Simulation summary

| Formula | Symmetry | System | Theory | Theoretical bandgap [eV] | lab value |
|---|---|---|---|---|---|
| NaInS2 | C2/m, no. 12 | - | HSE06@PBE | 2.76 | NaInS2 (R-3m): band gap = 2.3 eV |
| rhombohedral NaN3 | - | pressure: 9 GPa | r2SCAN | 3.93 | - |
| c-BAs | - | - | HSE06@PBE | 1.83 | band gap = 1.82 eV (cubic (zinc blende), single crystal, 300 K, UV-visible absorption) |
| MgCN2 | R-3m | - | HSE06@PBE | 5.09 | - |
| B2NAs | P-4m2, no. 115 | +1.5% strain applied along the [110] axis | GFN1-xTB (tight binding) | 1.93 | - |
| GaAl3N4 | I-42m, no. 121 | biaxial ε_∥ = -3%, (100) plane | GLLB-SC | 5.63 | Al0.75Ga0.25N (alloy, wurtzite, P63mc): band gap = 5.25 eV (film, 300 K, deep-UV photoluminescence) |
| rocksalt CsCl | Fm-3m, no. 225 | - | HSE06@PBE | 6.29 | CsCl (Pm-3m): band gap = 8.3 eV |
| antifluorite Li2S | Fm-3m, no. 225 | pressure: 3 GPa | GW (G0W0@PBE) | 4.94 | - |